Simulation summary

| Compound | Symmetry | System | Theory | Remark | Result | measured |
|---|---|---|---|---|---|---|
| Mo10ScLa | I4/mmm | - | HSE03 | - | density of states within about 0.4 eV of the Fermi level 0.626 states/eV per atom | - |
| GaHf2As3 | P-4m2 | - | r²SCAN | - | phonon-limited resistivity at 300 K 29.7 μΩ cm | - |
| ordered Si0.5Sn0.5 | Pmma | - | HSE06 | - | calculated smallest direct gap 0.199 eV | - |
| ZnNiY2 | Fm-3m | - | PET-OMat-S (machine-learned potential) | without LO-TO splitting | highest zone-center phonon 162 cm⁻¹ | - |
| HgMnSeTe | P3m1 | - | LDA | not the ground state; doubtful: it includes the strain energy of another functional's geometry | formation energy 0.08 eV per atom | - |
| AlOsMn | P4/nmm | - | MS2 | - | density of states within about 0.2 eV of the Fermi level 0.754 states/eV per atom | - |
| Cd2GeSiSb4 | I-4 | - | HSE06 | - | calculated smallest direct gap 0.470 eV; hole mass (harmonic mean over directions) 0.072 m_e | - |
| Ga5PAs2Sb2 | Imm2 | - | PBEsol | doubtful: the gap is so narrow that the bands may be crossed or inverted | calculated smallest direct gap 0.068 eV | - |
| VCr3B2 | Fmm2 | +0.8% uniaxial strain along [001] | HSE06 | - | volume 9.4 Å³ per atom | - |
| beta-GaN | - | external pressure of 8 GPa | PBEsol | - | mean lattice thermal conductivity at 300 K 252.4 W/(m K); mean lattice thermal conductivity at 300 K with a single isotope of each element 338.4 W/(m K) | GaN (phase not stated) at ambient pressure: thermal conductivity = 2.3 W/(cm K) (single crystal, approximate value, dislocation density below mid 10^6) |
| HfZr2SnO8 | P-42m | - | vdW-DF3-opt2 | - | volume 11.2 Å³ per atom | - |
| RuTa5 | C2/m | [010] axis strained uniaxially by +1.5% | r²SCAN | - | volume 17.2 Å³ per atom | - |
| LuKPo2 | P6_3/mmc | - | r²SCAN | - | volume 37.2 Å³ per atom | - |
| AlY2InN4 | I-4 | - | MACE-MPA-0+D3(BJ) (machine-learned potential) | - | formation energy -1.10 eV per atom | - |
| Pb3O4 | Pbam | +4.5% uniaxial strain along [010], other dimensions held | r²SCANh | - | calculated smallest direct gap 2.466 eV | - |
| Na2CsGd3S6 | C2/m | - | HSE06 | - | lowest optical phonon at the zone centre (negative if imaginary) 52.32 cm⁻¹ | - |
| AgAl3As2Te2 | P-4m2 | +1.6% biaxial strain in the (100) plane | HSE06 | - | calculated band gap 1.44 eV | - |
| WC-type MoP | - | -1% (11-20) biaxial strain | HISS | without LO-TO splitting | highest zone-center phonon 448 cm⁻¹ | unstrained MoP (P-6m2): highest zone-centre phonon = 409 cm⁻¹ (single crystal, Raman at room temperature) |
| ScPdSi | P63/mmc | on the lattice of LaPdSi | HSE06 | - | density of states within about 0.2 eV of the Fermi level 0.526 states/eV per atom | - |
| KH2I | Pmmn | - | rVV10 | doubtful | hole mass (harmonic mean over directions) 1.302 m_e | - |
| Ti2Ge5C7 | R3m | +1.2% (0001) biaxial strain | HSE06 | - | calculated smallest direct gap 2.376 eV | - |
| LuCr2Si2 | I4/mmm | - | r²SCAN | without LO-TO splitting | highest zone-center phonon 437 cm⁻¹ | - |
| Ir7PdSi4 | I-42m | - | HSE06 | - | calculated band gap 0.00 eV | - |
| TiNb5Fe4Pd2 | I4/mmm | - | r²SCAN | - | formation energy -0.04 eV per atom | - |
| Zn4LuCa | F-43m | - | AM05 | - | density of states within about 0.2 eV of the Fermi level 0.413 states/eV per atom | - |
| ordered Ge0.7Si0.3 | R3m | - | r²SCAN | - | formation energy 0.01 eV per atom | - |
| Cd3Pb2STe4 | R3m | - | r²SCAN | doubtful: two programs disagree under PBEsol | hole mass (harmonic mean over directions) 1.769 m_e | - |
| PtHf3S3Se5 | P3m1 | +1% (0001) biaxial strain | HSE06 | - | calculated band gap 0.90 eV | - |
| TaLiO2 | P6_3/mmc | - | r²SCAN | - | formation energy -2.62 eV per atom | - |
| ordered Al1.5Ga0.5O3 | Pc | [010] axis strained uniaxially by -2% | PBEsol | without LO-TO splitting | highest zone-center phonon 797 cm⁻¹ | - |
| Pd3Ti2ZrSi3 | P3m1 | - | PET-OMat-S (machine-learned potential) | - | shear modulus (Hill average) 58.26 GPa; Young's modulus (Hill average) 153.8 GPa; elastic constant C11 228.8 GPa; elastic constant C12 102.5 GPa; elastic constant C13 94.56 GPa; elastic constant C33 238.4 GPa | - |
| Nb2Ta2C3 | R3m | - | PET-MAD-S 1.6 (machine-learned potential) | - | lowest optical phonon at the zone centre (negative if imaginary) 77.81 cm⁻¹ | - |